Computed values

CsRb3TeHI [Imm2] by PET-MAD-S 1.6 (machine-learned potential) => volume 42.6 Å³/atom
In5As3SO2 [Pmm2], -0.8% uniaxial strain parallel to [100] by r2SCAN => volume 26.2 Å³/atom
Pd2Cd3 [P-3m1] by r²SCAN+rVV10 => volume 19.3 Å³/atom
CaLa [P4/nmm] by revTPSS => volume 38.7 Å³/atom
LaIrP [I4_1md] by PET-MAD-S 1.6 (machine-learned potential) => volume 20.8 Å³/atom
MgCdZnO3 [R3m] by SevenNet-l3i5+D3(BJ) (machine-learned potential) => volume 13.5 Å³/atom
Nb2Ni4Al3Ge3 [I4/mmm] by r²SCAN+rVV10 => volume 13.3 Å³/atom
GaAl2BP4 [P3m1], +1.5% (0001) biaxial strain by GFN1-xTB (tight binding) => volume 19.8 Å³/atom
CoPd3 [P4/mmm], +2% (001) biaxial strain by PBEsol => volume 13.8 Å³/atom
Li2AuGa [F-43m] by r²SCAN+SOC => volume 14.6 Å³/atom [lab value: volume 14.81 Å³/atom (diffraction)]
TiNiGe half-Heusler by MS0 => volume 14.7 Å³/atom
CuNbO3 [C2/m], +1% (001) biaxial strain by HSE06 => volume 14.3 Å³/atom [lab value: unstrained CuNbO3 (C2/m): volume 13.54 Å³/atom (diffraction)]
CoNiCuSn2 [P3m1], +2% (11-20) biaxial strain by PBEsol => volume 15.7 Å³/atom
MgIrZn2 [P4/mmm] by HSE06 => volume 14.7 Å³/atom
Sn7Si [R3m], +1.5% biaxial strain in the (11-20) plane by PET-OMAD-S (machine-learned potential) => volume 33.4 Å³/atom
Ba2Ca2SbTe2Cl [I4/mmm] by r2SCAN => volume 37.9 Å³/atom